Computed values

With WC, we obtain for the (001) surface of PdHg in P213 (5.2 Å film) (remark: doubtful) a DOS within ~0.2 eV of E$_F$ of 0.364 states/eV per atom.

Calculations on a Cu dopant on a Fe site in CaIrFeGe$_2$ (calcium iridium iron germanide) in I-4m2 (1 in 5) with DFT-r2SCAN yield a substitution energy of -0.18 eV.

With PBEsol+SOC, we obtain for the (11-20) surface plane of hexagonal USi$_2$ (6.0 Å film) (remark: doubtful: differences from other cells or methods may come from unequal k-meshes, smearings or other settings) a specific surface energy of 1.55 J/m2.

With DFT (LDA), we obtain for a sheet of MgGa2Te4 in R-3m (1 layer) an ionization potential of 4.59 eV.

With DFT-r2SCAN, we obtain for a neutral vacancy on the Al sublattice (next to 4 N) in Ga$_3$Al$_3$N$_5$P in Cm (36-atom cell, from the pure elements) a formation energy of 7.54 eV.

With DFT-PBEsol, we obtain for a Bi dopant on a Si site in monoclinic Cu$_2$SiS$_3$ (1 in 6) a substitution energy of 1.92 eV.

Calculations on a Na dopant on a Sn site in Sr$_2$SnO$_4$ (strontium tin oxide) in P4$_2$/ncm (1 in 4) with DFT-HSE06 yield a theoretical largest energy gap near the Fermi level of 2.329 eV, a theoretical highest occupied to lowest unoccupied eigenvalue gap of 0.435 eV, a total spin magnetic moment of the cell of 3 μB and a largest on-site spin moment of 0.702 μB. In experiments on undoped Sr2SnO4 (Cmce), the optical gap is 4.6 eV (roughly, at an unstated temperature, by optical absorption).

Calculations on a Hf dopant on a Zr site in intermetallic Zr$_2$FePt$_9$ in P4/mmm (1 in 4) with DFT-PBEsol (remark: not the ground state) yield a lattice parameter along the a axis of 3.960 angstrom, a lattice parameter c of 11.81 angstrom, a ⟨d⟩ from the doped site to its 12 NNs of 2.810 angstrom and a relative change in mean atomic volume of -0.143 %.